Crystal & Space group & System & Theory & Result & lab value \\
\hline
ordered WGe$_{0.2}$Si$_{1.8}$ & Fmm2, orthorhombic & under biaxial strain of -3% in the (001) plane, other dimensions fixed & GGA-PBE & mean nearest-neighbour distance 2.568 Å; shortest Si–neighbor distance in the first coordination shell 2.556 Å; longest center-to-vertex distance in the Si coordination polyhedron 2.663 Å & - \\
SiCO4 & C2 & at 5 GPa & GGA-PBEsol & calculated electronic band gap 4.65 eV & - \\
MgSiN$_{2}$ & R3m, rhombohedral & (0001) plane strained biaxially by +1.5% & SevenNet-0 (machine-learned potential) & E(ε) − E(0) 5.140 meV per atom; mean in-plane stress (negative in compression) 4.858 GPa & - \\
AlRuLa$_{2}$O$_{6}$ & Fm-3m, cubic & - & AM05 & density of states N(E) averaged over approximately E$_{F}$ ± 0.2 eV 0.411 states/eV per atom & - \\
In$_{2}$CuGeO$_{6}$ & P-6m2, hexagonal & - & r²SCAN & cell parameter a 3.437 Å; cell parameter along the c axis 11.46 Å; theoretical density 6.544 g/cm3; mean nearest-neighbour distance 1.948 Å; shortest O–neighbor distance in the first coordination shell 1.803 Å; longest center-to-vertex distance in the O coordination polyhedron 2.104 Å & - \\
HfTiCSi & R3m, rhombohedral & - & GGA-PBEsol & (ρλ)_ab 12.13 10⁻¹⁶ Ω m²; ρ$_{0λ}$ along c 15.43 10⁻¹⁶ Ω m² & - \\
TiSe & P6$_{3}$/mmc, hexagonal & keeping the TiTe lattice & LDA & density of states N(E) averaged over approximately E$_{F}$ ± 0.2 eV 0.952 states/eV per atom & - \\
MgZnO2 & R3m & - & GGA-PBEsol & theoretical density 4.259 g/cm3; mean nearest-neighbour distance 1.970 Å; cell parameter a 3.234 Å; cell parameter along the c axis 15.71 Å; ⟨d$_{NN}$⟩ (O site, 4-fold coordination) 1.975 Å & - \\
ordered In$_{0.5}$AlGa$_{0.5}$O$_{3}$ & R3, rhombohedral & (0001) plane strained biaxially by +2% & GGA-PBE & average volume per atom 10.3 Å³ per atom & - \\
ZnO & - & ε = +1% along [11-20], all other strain components zero & GGA-PBEsol & mean nearest-neighbour distance 1.980 Å; shortest O–neighbor distance in the first coordination shell 1.980 Å; longest center-to-vertex distance in the O coordination polyhedron 1.987 Å & - \\
ZrPtP2Cl2 & P2/m & - & GGA-PBE & average volume per atom 21.1 Å³ per atom & - \\
beta-GaSe & - & - & PBE+D3(BJ) & average volume per atom 24.5 Å³ per atom & volume = 24.13 Å³/atom (diffraction) \\
MnN & I4/mmm, tetragonal & - & GGA-PBEsol & calculated electronic band gap 0.00 eV & - \\
Na$_{5}$RbS$_{6}$ & Amm2, orthorhombic & (010) plane strained biaxially by -1.5% & HSE & calculated electronic band gap 1.90 eV & - \\
Ba2CuCrF8 & Fmmm & -0.75% biaxial strain in the (100) plane & PET-OMat-S (machine-learned potential) & average volume per atom 17.3 Å³ per atom & - \\
HfSi7C8 & P3m1 & - & PET-OMAD-S (machine-learned potential) & average volume per atom 11.0 Å³ per atom & - \\